{"compound": "Au₂Sn", "space_group": "#139", "system": "(101) surface plane, 13.6 Å thick film", "method": "DFT-LDA", "mean density of states in a window of roughly ±0.2 eV centred on EF [states/eV per atom]": 0.344}
{"compound": "Sn3S4Se2", "system": "neutral Se-on-Sn antisite (next to 5 S and 1 Se) in a sheet, 27-atom cell, from the pure elements", "method": "DFT-LDA", "remark": "doubtful: it includes the strain energy of another functional's geometry", "E_form [eV]": 1.98}
{"compound": "CdBr₂", "space_group": "#166", "system": "two-dimensional (2D) nanosheet, 2L", "method": "r2SCAN+D3(BJ)", "VBM depth below vacuum [eV]": 7.58}
{"compound": "MgZn₃Se₃Te", "space_group": "#156", "method": "DFT (PBEsol)", "frequency of the lowest Γ-point optical mode (negative values denote imaginary frequencies) [1/cm]": 37.41}
{"compound": "Al8P3As2Sb3", "space_group": "Cm", "system": "Si substituting for As (site 1 of 2), 1 in 4", "method": "DFT (r2SCAN)", "unit cell dimension a [Å]": 27.07, "b-axis length [Å]": 4.043, "lattice constant c [Å]": 7.115, "mean dopant–neighbour distance over the 4 closest atoms [Å]": 2.423, "change in average atomic volume [%]": -0.069}
{"compound": "Cd5SSe4", "space_group": "I-4m2", "method": "r2SCAN+rVV10", "directional harmonic mean hole mass ⟨1/mh*⟩⁻¹ [m_0]": 0.267}
{"compound": "TaNbMo₅P₇", "space_group": "#156", "method": "hybrid DFT (HSE06)", "mean density of states in a window of roughly ±0.4 eV centred on EF [states/eV per atom]": 0.345}
{"compound": "InAlBP3", "space_group": "P3m1", "system": "(11-20) surface, 9.3 Å film", "method": "r2SCAN+D4", "electron affinity [eV]": 4.40}
{"compound": "MnAu12Ag3", "space_group": "P4/mmm", "system": "neutral Ag vacancy (site 1 of 2), 32-atom cell, from the pure elements", "method": "DFT (r2SCAN)", "E_form [eV]": 0.63}
{"compound": "Zr₇C₂N₅", "space_group": "#2", "system": "neutral antisite N on the C sublattice (NC), 28-atom supercell, elemental reference states", "method": "DFT-LDA", "remark": "doubtful: it includes the strain energy of another functional's geometry", "E_form [eV]": -2.63}
{"compound": "MoCo₅", "space_group": "#189", "system": "(101̄0) surface plane, 3.8 Å thick film", "method": "HSEsol", "remark": "doubtful: it includes the strain energy of another functional's geometry", "γ_surf [J m-2]": 1.98}
{"compound": "La2PtAl", "space_group": "R3m", "method": "DFT (PBEsol)", "mean density of states in a window of roughly ±0.4 eV centred on EF [states/eV per atom]": 0.711}
{"compound": "La₂PdPtGa₄Al₈", "space_group": "#139", "method": "hybrid DFT (HSE06)", "mean density of states in a window of roughly ±0.4 eV centred on EF [states/eV per atom]": 0.180, "highest zone-center phonon frequency of the computed cell [1/cm]": 356.1, "LaPdGa₂Al₄–LaPtGa₂Al₄ mixing energy (P4/mmm endmembers as reference) [meV per atom]": 1.927}
{"compound": "InGaAlP₃", "space_group": "#6", "system": "Pb on the Ga site (PbGa) (site 1 of 2), 1 of 4 replaced", "method": "DFT (PBEsol)", "remark": "doubtful", "computed maximum gap around the Fermi energy [eV]": 0.273}
{"compound": "Pb₂HgO₂Cl₂", "space_group": "#12", "system": "(010) surface plane, 9.7 Å thick film", "method": "MS2", "VBM depth below vacuum [eV]": 5.82}
{"compound": "BiSb₅Se₂Te₇", "space_group": "#156", "method": "HSE06+D3(BJ)", "computed maximum gap around the Fermi energy [eV]": 0.488, "computed gap between the highest occupied and lowest unoccupied levels [eV]": 0.488}
{"compound": "PtAuSn₄", "space_group": "#123", "system": "(101) surface plane, 15.2 Å thick film", "method": "DFT (PBEsol)", "γ_surf [J m-2]": 0.56}
{"compound": "Zn₃S₂Se", "space_group": "#156", "system": "neutral Zn vacancy (VZn) (next to 4 S), cell size N_atoms = 24", "method": "DFT (r2SCAN)", "mean outward NN displacement Δr around the defect [Å]": -0.017, "largest atomic shift in the host crystal [Å]": 0.093}
{"compound": "BaMgCu2", "space_group": "R-3m", "system": "(11-20) surface, 6.8 Å film", "method": "r2SCAN+SOC", "remark": "doubtful", "mean density of states in a window of roughly ±0.2 eV centred on EF [states/eV per atom]": 0.489}
{"compound": "Co6Ga5Ge", "space_group": "Cmmm", "method": "DFT (r2SCAN)", "remark": "doubtful", "frequency of the lowest Γ-point optical mode (negative values denote imaginary frequencies) [1/cm]": 106.3}
{"compound": "post-perovskite CaSnO₃", "system": "(110) surface plane, 9.0 Å thick film", "observed": "CaSnO3 (Pnma): ionisation energy 8.207 eV (film, 17 nm, in situ UPS)", "method": "DFT (PBEsol)", "VBM depth below vacuum [eV]": 5.75}
{"compound": "WMoSn", "space_group": "#139", "system": "neutral Sn vacancy (VSn), cell size N_atoms = 30", "method": "r2SCAN+SOC", "mean density of states in a window of roughly ±0.4 eV centred on EF [states/eV per atom]": 0.475}
{"compound": "BeZn₃Te₄", "space_group": "#215", "system": "I on the Te site (ITe), 1 of 16 replaced", "method": "hybrid DFT (HSE06)", "computed maximum gap around the Fermi energy [eV]": 2.542, "computed gap between the highest occupied and lowest unoccupied levels [eV]": 0.000}
{"compound": "Sc2Ni6Si", "space_group": "C2/m", "method": "DFT (PBEsol)", "remark": "without LO-TO splitting", "maximum zone-center phonon frequency (no LO-TO splitting) [1/cm]": 479}
{"compound": "β-Po", "system": "(101̄0) surface plane, 12.4 Å thick film", "method": "HSE12", "mean density of states in a window of roughly ±0.2 eV centred on EF [states/eV per atom]": 0.222}
{"compound": "Fe5CoPd4", "space_group": "Pmmm", "method": "DFT (PBEsol)", "volume [Å^3/atom]": 12.8}
{"compound": "Li₂TlMnBr₆", "space_group": "#2", "system": "(100) surface plane, 10.4 Å thick film", "method": "HSEsol", "remark": "doubtful: the cells may differ in a second way, such as a distortion that only some of them made, so their differences needn't come from the stated change", "computed Eg [eV]": 1.15}
{"compound": "Mg5La4Y", "space_group": "P4/mmm", "method": "hybrid DFT (HSE06)", "mean density of states in a window of roughly ±0.2 eV centred on EF [states/eV per atom]": 0.928}
{"compound": "RhCo4", "space_group": "R-3m", "method": "DFT (r2SCAN)", "total magnetic moment per atom [μB/atom]": 1.66}
{"compound": "InGa2AlP4", "space_group": "P3m1", "system": "(11-20) surface, 7.8 Å film", "method": "r2SCAN+SOC", "remark": "doubtful: it includes the strain energy of another functional's geometry", "γ_surf [J m-2]": 0.73}
{"compound": "Y2Ir4GaGe3", "space_group": "P-4m2", "system": "neutral Ir vacancy (site 3 of 3), 30-atom cell, from the pure elements", "method": "DFT (PBEsol)", "E_form [eV]": 1.00}
{"compound": "Nb₆Mo", "space_group": "#12", "system": "(100) surface plane, 15.3 Å thick film", "method": "DFT-LDA", "computed Eg [eV]": 0.00}